At the PET-OMat-S (machine-learned potential) level, CdZnSeTe (R3m) ((10-10) biaxial strain, ε_∥ = -3.6%, ε_⊥ = 0) (remark: without LO-TO splitting) shows a highest phonon wavenumber at q = 0 (without LO–TO splitting) of 220 cm^-1. At the LAK level, Li2O (Fm-3m) (+1% biaxial strain in the (111) plane) shows a strain energy per atom of 0.142 meV per atom and an average in-plane stress (tensile positive) of 1.634 GPa. According to SevenNet-l3i5 (machine-learned potential), LaTiAl2O6 (P4/mmm) (remark: without LO-TO splitting) has a highest phonon wavenumber at q = 0 (without LO–TO splitting) of 918 cm^-1. According to GGA-PBE, Y3CCl5 (P-62m) (remark: doubtful) has a harmonic average of the effective mass of holes over crystal directions of 0.403 m_0. According to GGA-PBEsol, TaNb5N6 (C2/m) (-1% biaxial strain in the (001) plane) has a density of electronic states g(E) within roughly 0.4 eV on either side of the Fermi level of 0.377 states/eV per atom and an average in-plane stress (tensile positive) of -7.258 GPa. At the SCAN level, bcc iron (Im-3m) shows a V/N of 11.6 Å^3/atom. Experiment gives Fe (Im-3m) a volume of 11.78 Å³/atom (298 K, diffraction). According to optB88-vdW, AsVSe4 (P-6m2) has a density of electronic states g(E) within roughly 0.2 eV on either side of the Fermi level of 0.373 states/eV per atom, a spin polarisation of the electronic states near the Fermi level of -26.37 % and a max. atomic spin moment m_s of 0.941 μ_B. At the WC level, an atomically thin sheet of PbSnO2 shows a theoretical lowest direct bandgap of 2.630 eV. At the RPBE level, Li2TaNbO6 (R3) (+1.5% equibiaxial strain in (10-10)) (remark: doubtful) shows an electron band mass of 2.83 m_0. At the GGA-PBE level, body-centered cubic tantalum metal (+2% equibiaxial strain in (001)) shows a V/N of 18.6 Å^3/atom. Measurements on unstrained Ta (Im-3m) find a volume of 18.06 Å³/atom (diffraction). According to GGA-PBE, FeB-type YPt (Pnma) (+2.4% uniaxial strain along [001]) has a theoretical VBM–CBM gap of 0.00 eV. According to MACE-MPA-0 (machine-learned potential), Cs2AuYI6 (P4/mmm) has an incompressibility of 12 GPa. At the MACE-MPA-0 (machine-learned potential) level, gallium(III) phosphide (GaP) (P63/mmc) shows an energy difference ΔE with respect to the zincblende phase of 406.4 meV per atom. According to GGA-PBEsol, CoAgGe2 (Pmn21) has a density of electronic states g(E) within roughly 0.2 eV on either side of the Fermi level of 0.401 states/eV per atom. According to GGA-PBE, ScCr2Si2 (P2/c) has a heat of formation of -0.40 eV atom⁻¹. According to GGA-PBE, GaAlP2 (Cm) (-0.8% equibiaxial strain in (001)) has a V/N of 20.7 Å^3/atom. According to rev-vdW-DF2, Mo2STe3 (Imm2) (-0.5% equibiaxial strain in (010)) has a harmonic average of the effective mass of holes over crystal directions of 0.905 m_0, a strain energy per atom of 0.717 meV per atom and an average in-plane stress (tensile positive) of -0.870 GPa. At the DFT-LDA level, CaCu5-type LaCo5 (+1% equibiaxial strain in (0001)) shows a theoretical VBM–CBM gap of 0.00 eV. According to GGA-PBEsol, CSi5N8 (I-4) (-1% uniaxial strain along [001]) (remark: doubtful) has a harmonic average of the effective mass of holes over crystal directions of 1.429 m_0. According to PET-OMat-S (machine-learned potential), Ta3Co8Al (C2/m) has a Hill-averaged shear modulus G_H of 104.7 GPa, an isotropic Young's modulus in the Voigt–Reuss–Hill (VRH) scheme of 270.8 GPa, a Hill-averaged Poisson ratio of 0.293, a longitudinal wave velocity of the polycrystalline aggregate of 5.531 km s⁻¹, a v_t (polycrystal) of 2.992 km s⁻¹ and a Debye temperature derived from elastic moduli of 430.4 K. According to GGA-PBEsol, VFe (Pm-3m) has a density of electronic states g(E) within roughly 0.2 eV on either side of the Fermi level of 1.334 states/eV per atom, a mean magnitude of the group velocity on the Fermi surface of 2.797 10⁵ m/s, a spin polarisation of the electronic states near the Fermi level of 60.89 %, a max. atomic spin moment m_s of 0.925 μ_B, a Drude plasma energy ħω_p averaged over directions of 5.599 eV and a ⟨ρλ⟩ (orientational average) of 5.366 10⁻¹⁶ Ω m². As measured, it has an ordered moment of 0.9 μB (for Fe, ordered alloy, sublattice average, slight atomic disorder, neutron diffraction). At the PBE+D3(BJ) level, beta-InSe (P63/mmc) shows a theoretical VBM–CBM gap of 0.36 eV. Experiment gives it a band gap of 1.34 eV (as the energy of the lowest free exciton, at 17 K, by optical absorption, on a single crystal). According to r²SCAN, In3PAs2 (Pmm2) (+2% equibiaxial strain in (001)) has a V/N of 28.0 Å^3/atom. According to PBE+D3(BJ), Ta2Mo2S7Se (P3m1) has a heat of formation of -1.03 eV atom⁻¹. At the PET-OMAD-S (machine-learned potential) level, PbSi2N4 (Cc) shows an incompressibility of 190 GPa. At the GGA-PBE level, Nb3AsP2 (Imm2) (-1% uniaxial strain along [100]) shows a V/N of 16.5 Å^3/atom. At the PET-MAD-S 1.6 (machine-learned potential) level, Zn4Se3Te (Cm) shows an incompressibility of 56 GPa. According to GGA-PBEsol, AgCu5Sn2 (Pm) has a V/N of 14.6 Å^3/atom. At the GGA-PBEsol level, HfCrN (Cmmm) (+2.25% shear strain between [100] and [001]) shows a density of electronic states g(E) within roughly 0.2 eV on either side of the Fermi level of 0.789 states/eV per atom, a spin polarisation of the electronic states near the Fermi level of 11.80 % and a max. atomic spin moment m_s of 0.808 μ_B. At the GLLB-SC level, a sheet of WS2 shows a theoretical VBM–CBM gap of 2.42 eV. According to DFT-LDA, an atomically thin sheet of BiSb3Se2Te4 (remark: doubtful: it includes the strain energy of another functional's geometry) has a heat of formation of -0.13 eV atom⁻¹. At the DFT-LDA level, Hf3V2N5 (Immm) (lattice fixed to that of Hf3Zr2N5) (remark: doubtful) shows a spin polarisation of the electronic states near the Fermi level of 15.30 % and a max. atomic spin moment m_s of 0.432 μ_B.